First-principles data

Calculations on Mo2ZrN (Cmmm, no. 65) (on the lattice of Hf2ZrN) with r2SCAN yield a wavenumber of the lowest-lying optical phonon at the Brillouin zone centre (negative if imaginary) of 61.71 cm^-1.

With TASK, we obtain for CaLaAsS (R3m, no. 160) an effective mass of electrons of 0.38 m_0.

Calculations on SnPbSi (P3m1, no. 156) (on the lattice of SnGeSi) with v2-sregTM yield a near-Fermi-level density of states (DOS, window half-width ≈ 0.2 eV) of 0.171 states/eV per atom.

With rev-vdW-DF2, we obtain for Ti2CoH2 (I4/mmm, no. 139) a magnetization M of 0.16 μB/atom.

With HSE06, we obtain for YCuMg5 (P4/mmm, no. 123) an E_f of -0.05 eV atom⁻¹.

With PET-OMAD-S (machine-learned potential), we obtain for Hf2RuCu (Fm-3m) (+0.8% uniaxial strain along [110]) a volume of 16.6 Å³ per atom.

With optB88-vdW, we obtain for Ti2Pt2GeSi (R3m, no. 160) (-1% biaxial strain in the (0001) plane) a calculated direct band gap of 1.238 eV.

With HSE06+D3(BJ), we obtain for Zr4P2Se3S (Pm, no. 6) (-2.25% uniaxial strain along [100]) a calculated electronic band gap of 0.00 eV.

With PET-OMAD-S (machine-learned potential), we obtain for CuTl3Sb2Te2 (P-4m2, no. 115) a wavenumber of the lowest-lying optical phonon at the Brillouin zone centre (negative if imaginary) of 22.62 cm^-1.

With PBEsol, we obtain for InAl4N2As3 (R3m, no. 160) (on the lattice of InGa4N2As3) a calculated electronic band gap of 0.00 eV.

With HSE06, we obtain for Na2BaP2 (I4/mmm, no. 139) a crystallographic density Dx of 3.304 g/cm³, an average nearest-neighbor distance of 2.758 Å, a lattice parameter a of 4.575 Å, a unit-cell edge length c of 11.78 Å and a mean bond length between the Na site and its 4 nearest neighbours of 2.918 Å.

With PET-OMat-S (machine-learned potential), we obtain for MgScIrNi (F-43m, no. 216) a bulk modulus K of 126 GPa.

With HSE06, we obtain for CdZn2Te3 (P3m1) (at 1.5 GPa) a calculated electronic band gap of 1.84 eV.

With r2SCAN, we obtain for Ba6SeSTe4 (C2/m) a wavenumber of the lowest-lying optical phonon at the Brillouin zone centre (negative if imaginary) of 46.02 cm^-1, a mean clamped-ion dielectric constant of 5.129 and a n_avg (long-wavelength limit, mean over directions) of 2.265.

Calculations on HfZrRu2P2 (P-4m2, no. 115) with PET-OMAD-S (machine-learned potential) yield a C44 of 22.93 GPa, a Poisson's ratio (Hill) of 0.432, a longitudinal sound speed in the polycrystalline material of 4.687 km s⁻¹, a shear sound speed (polycrystalline) of 1.621 km s⁻¹ and an elastic-constant Debye temperature TD of 212.5 K.

With PBEsol, we obtain for Rh2CuAl3 (P4/mmm, no. 123) a near-Fermi-level density of states (DOS, window half-width ≈ 0.4 eV) of 0.260 states/eV per atom.

With HSE06, we obtain for SrZrAu2 (P4/mmm) a near-Fermi-level density of states (DOS, window half-width ≈ 0.2 eV) of 0.632 states/eV per atom, a mean magnitude of the group velocity on the Fermi surface of 4.506 10⁵ m/s, a VRH shear modulus G of 28.43 GPa, a Young's modulus E in the Hill approximation of 75.93 GPa, a C11 of 106.5 GPa and a C12 of 73.43 GPa.

With r2SCAN, we obtain for In2ZnZrN4 (Pm) a crystallographic density Dx of 6.254 g/cm³, an average nearest-neighbor distance of 2.071 Å, a lattice parameter a of 5.584 Å, a unit-cell parameter b of 3.525 Å, a unit-cell edge length c of 5.966 Å and a lattice angle β of the conventional cell of 90.54 degrees.

Calculations on Zr3W2 (I4/mmm, no. 139) (on the lattice of Ta3W2) with AM05 yield a calculated electronic band gap of 0.00 eV.

Calculations on BaLaNO (R3m) (+0.5% biaxial strain in the (10-10) plane) with ωB97X yield a calculated direct band gap of 6.690 eV.

With PET-OMat-S (machine-learned potential), we obtain for Cu5In (C2/m) a wavenumber of the lowest-lying optical phonon at the Brillouin zone centre (negative if imaginary) of 74.46 cm^-1.

Measurements on Si0.5Ge0.5 (diamond-type random alloy, Fd-3m) find a highest zone-centre phonon of 490 cm⁻¹ (film, 300 K, Raman scattering). With PBEsol, we obtain for ordered Si0.5Ge0.5 (P3m1, no. 156) (+4.5% biaxial strain in the (0001) plane) (remark: without LO-TO splitting) an ω_max(Γ) of 385 cm^-1.

Calculations on Zn3Si (P63/mmc, no. 194) with r²SCAN-L (remark: doubtful: it relaxed to a cell whose proportions differ from the given one's by over 8%) yield an E_f of 0.29 eV atom⁻¹.

Experimentally, unstrained Sr2TiO4 (I4/mmm) has a volume of 13.58 Å³/atom (diffraction). With PET-OMAD-S (machine-learned potential), we obtain for Ruddlesden-Popper strontium orthotitanate (+1% biaxial strain in the (110) plane) a volume of 13.5 Å³ per atom.

Calculations on NiSnSb (R-3m, no. 166) with HISS+SOC yield a calculated electronic band gap of 0.00 eV.

Calculations on Sn3Pt2S8Se2 (P3m1) with r²SCAN+D3(BJ) (remark: without LO-TO splitting) yield an ω_max(Γ) of 364 cm^-1.

Calculations on NaLa2TaS4O2 (P1, no. 1) with r2SCAN yield a mean clamped-ion dielectric constant of 5.812 and a n_avg (long-wavelength limit, mean over directions) of 2.411.

With r2SCAN, we obtain for Ag2ZnGeTe4 (I-42m, no. 121) (remark: doubtful: two programs disagree under PBEsol) a unit-cell edge length c of 12.96 Å.

With r²SCAN+rVV10, we obtain for CdZn4Se4Te (Imm2, no. 44) (at 1.5 GPa) a volume of 24.1 Å³ per atom.

With r2SCAN, we obtain for Ba2LaBiO6 (C2/m, no. 12) (-1.5% uniaxial strain along [010]) a strain energy per atom of 1.625 meV atom⁻¹ and a uniaxial normal stress (compression negative) of -2.036 GPa.

Calculations on CuNiP (F-43m) with HSE06 (remark: doubtful: it includes the strain energy of another functional's geometry) yield an E_f of -0.21 eV atom⁻¹.

With PBEsol, we obtain for Ba4ZnCdAs4 (Cm, no. 8) a shear sound speed (polycrystalline) of 1.978 km s⁻¹ and an elastic-constant Debye temperature TD of 209.5 K.